DFT results

PBEsol predicts that ordered CdS$_{0.5}$Te$_{0.5}$ in P-4m2, tetragonal (biaxially strained by +1.5% in the (001) plane) has a volume of 30 A^3/atom.
PET-MAD-S 1.6 (machine-learned potential) predicts that zincite (ZnO) (external pressure of 8 GPa) has a volume of 11 A^3/atom. Measurements on ZnO (P63mc) at ambient pressure find a volume of 11.80 Å³/atom (diffraction).
r²SCAN predicts that ordered Ge$_{0.25}$Si$_{0.75}$ in P3m1, trigonal has a volume of 21 A^3/atom.
PET-OMAD-S (machine-learned potential) gives MgPdBi in F-43m, cubic a volume of 22 A^3/atom.